Q: What does PBEsol give for PtNi2 (space group P2/m)?
A: The volume is 12 A^3/atom.

Q: What does LDA give for CdSnAsP (space group I212121)?
A: The volume is 26 A^3/atom.

Q: What does PBEsol give for SnSi3O8 (space group P2)?
A: The volume is 9 A^3/atom.

Q: What does LDA give for TaNbW2O8 (space group Cmmm)?
A: The volume is 11 A^3/atom.

Q: What does PBEsol give for Al5PAs4 (space group I-4m2)?
A: The volume is 22 A^3/atom.

Q: What does PBEsol give for Cd2SSe (space group P-4m2)?
A: The volume is 26 A^3/atom.

In experiments on Au3In (Pmmn), the volume is 17.98 Å³/atom (diffraction).
Q: What does PET-OMat-S (machine-learned potential) give for Au3In (space group Fmmm)?
A: The volume is 19 A^3/atom.

Task: estimate the PET-OMat-S (machine-learned potential) result for Sn4PbGeTe6 (space group C2/m).
Answer: volume 32 A^3/atom

Q: What does PET-OMat-S (machine-learned potential) give for CaY2Te2Se2 (space group P2/m)?
A: The volume is 32 A^3/atom.

Experiment gives GeS (Pnma) a volume of 20.48 Å³/atom (diffraction).
Q: What does PBE+rVV10L give for alpha-GeS?
A: The volume is 21 A^3/atom.

Task: estimate the r²SCAN result for hexagonal Na3Bi (space group P63/mmc).
Answer: volume 31 A^3/atom

Q: What does PET-MAD-S 1.6 (machine-learned potential) give for SnGe2SeTe2 (space group P3m1)?
A: The volume is 28 A^3/atom.

Experimentally, YNbO4 (C2/c) has a volume of 12.22 Å³/atom (diffraction).
Task: estimate the PBE result for YNbO4 (space group P21).
Answer: volume 12 A^3/atom

Q: What does PET-OMAD-S+D3(BJ) (machine-learned potential) give for SnGeSSe3 (space group Cm)?
A: The volume is 21 A^3/atom.

Experimentally, ScN (Fm-3m) has a volume of 10.94 Å³/atom (diffraction).
Task: estimate the PBEsol result for B1 ScN.
Answer: volume 11 A^3/atom

Task: estimate the PBE result for Pb2GeSi3C3Sn3 (space group Cm).
Answer: volume 22 A^3/atom